{"formula": "L12 HfPt3", "sg": "Pm-3m", "xc": "DFT-r2SCAN", "cell volume per atom [A^3/atom]": 16.1, "measured": "HfPt3 (P63/mmc): volume 15.83 Å³/atom (diffraction)"}
{"formula": "La2MgNi3Sn4", "sg": "#115", "xc": "DFT-r2SCAN", "ε2 at 3 eV excluding the intraband (Drude) term": 11, "ε2 at 5 eV excluding the intraband (Drude) term": 8.5}
{"formula": "Hg3Te2IBr", "sg": "#12", "xc": "r²SCAN+rVV10 shifted to the HSE06 gap", "principal index of refraction at λ = 589 nm with vibration direction 4° from c": 2.97, "n (E ∥ b, λ = 589 nm)": 3.06, "refractive index at 589 nm for light polarized almost perpendicular to the bc plane": 3.14}
{"formula": "Nb10Mo", "sg": "#12", "xc": "DFT-r2SCAN", "ε2 at 0.5 eV excluding the intraband (Drude) term": 86, "ε2 at 0.75 eV excluding the intraband (Drude) term": 25, "ε2 at 1 eV excluding the intraband (Drude) term": 14, "ε2 at 1.25 eV excluding the intraband (Drude) term": 15, "ε2 at 1.5 eV excluding the intraband (Drude) term": 18, "ε2 at 2 eV excluding the intraband (Drude) term": 22}
{"formula": "C15H14BrN3O4", "sg": "#4", "xc": "r²SCAN+rVV10", "energy above hull (E_hull) [meV/atom]": 327, "cohesive energy [eV/atom]": 4.91, "density ρ [g/cm³]": 1.76}
{"formula": "CsAgO2", "sg": "#63", "xc": "DFT-r2SCAN", "energy above hull (E_hull) [meV/atom]": 0.0, "cohesive energy [eV/atom]": 3.07, "density ρ [g/cm³]": 4.68}
{"formula": "KW2O5(AsO4)", "sg": "#19", "xc": "DFT-HSE06", "theoretical Eg^dir [eV]": 3.47, "theoretical SOC-corrected band gap [eV]": 3.45, "theoretical minimum direct band gap with spin-orbit coupling [eV]": 3.45}
{"formula": "Ta4AlC3 MAX phase", "xc": "DFT-r2SCAN", "incompressibility [GPa]": 251, "measured": "bulk modulus 260 GPa"}
{"formula": "ZrPdGa2", "sg": "#62", "xc": "DFT-r2SCAN", "Bader volume averaged over Zr sites [Å³]": 15.0, "Bader volume averaged over Pd sites [Å³]": 19.2, "Bader volume averaged over Ga sites [Å³]": 16.3}
{"formula": "C6H18ClN3O7S", "sg": "P31c", "xc": "r²SCAN+rVV10", "shear modulus of elasticity [GPa]": 14.4, "elastic modulus [GPa]": 37.4, "Poisson ratio": 0.30, "density ρ [g/cm³]": 1.84, "bulk modulus [GPa]": 31.1, "universal elastic anisotropy (AU)": 0.41}
{"formula": "C10H10CuN2O6P2", "sg": "#2", "xc": "r²SCAN+rVV10 shifted to the HSE06 gap", "photon energy at which the direct absorption coefficient reaches 1 μm⁻¹ [eV]": 5.73, "theoretical blueshift of the absorption onset from the bandgap [eV]": 1.42, "photon energy at which the direct absorption coefficient reaches 10 μm⁻¹ [eV]": 6.58, "direct optical absorption coefficient α at λ = 589 nm [per μm]": 0.00, "ideal PCE at 0.5 μm absorber thickness (direct transitions only) [%]": 0.0}
{"formula": "Y2S3", "sg": "#62", "xc": "r²SCAN + SOC", "spin splitting ΔEVB [meV]": 0.00, "spin-splitting parameter α of the valence band [eV Å]": 0.00, "conduction-band spin splitting Δc [meV]": 0.00, "spin-splitting parameter α of the conduction band [eV Å]": 0.00}